Crystal; Symmetry; Case; Theory; Result; measured
Al8P7As; Pmm2; -; MACE-MPA-0 (machine-learned potential); lowest optical phonon at the zone centre (negative if imaginary) 90.90 cm⁻¹; -
TaVF; Cm; -; PBEsol; calculated band gap 0.00 eV; -
AlB3N4; Imm2; at 3 GPa; GLLB-SC; calculated smallest direct gap 5.520 eV; -
WSe2; -; sheet, -1.2% biaxial strain in its plane; PBE; "mean distance to the nearest neighbour 2.554 Å; height between the outermost atoms 3.806 Å; shortest distance from W to its first shell of neighbours 2.526 Å; longest distance from W to its first shell of neighbours 2.777 Å"; -
ZnLa2TiO6; R-3; -; PBE; "lowest optical phonon at the zone centre (negative if imaginary) -41.67 cm⁻¹; mean electronic relative permittivity 5.599; long-wavelength refractive index (mean over directions) 2.366; birefringence (extraordinary less ordinary index) -0.086"; -
WNbCSi; R3m; +3.6% biaxial strain in the (0001) plane; MACE-MPA-0 (machine-learned potential); volume 13.8 Å³ per atom; -
PtSTe; P-6m2; -; rev-vdW-DF2; volume 21.4 Å³ per atom; -
cubic Cs3AlF6; Fm-3m; +0.5% uniaxial strain along [110]; PBEsol; "lowest optical phonon at the zone centre (negative if imaginary) -48.17 cm⁻¹; mean electronic relative permittivity 2.332; long-wavelength refractive index (mean over directions) 1.527"; -
Na3Ag2; P4/mmm; +3% shear strain between [100] and [001]; PET-OMAD-S (machine-learned potential); "energy relative to the unstrained cell 0.795 meV/atom; shear stress 0.351 GPa"; -
galena (PbS); Fm-3m; +2.4% uniaxial strain along [001]; GW (G₀W₀@PBE); calculated band gap 0.67 eV; unstrained PbS (Fm-3m): band gap = 0.41 eV (powder, diffuse reflectance)
PtPb2; P31m; -; r2SCAN+D3(BJ); "density 13.32 g/cm³; mean distance to the nearest neighbour 2.814 Å; lattice constant a 6.584 Å; lattice constant c 6.072 Å; mean distance from the Pb site to its 3 nearest neighbours 2.828 Å"; -
alpha-HgS; -; -0.75% biaxial strain in the (10-10) plane; HSE06@PBE; calculated smallest direct gap 1.952 eV; unstrained HgS (P3121): band gap = 2.0 eV (red form)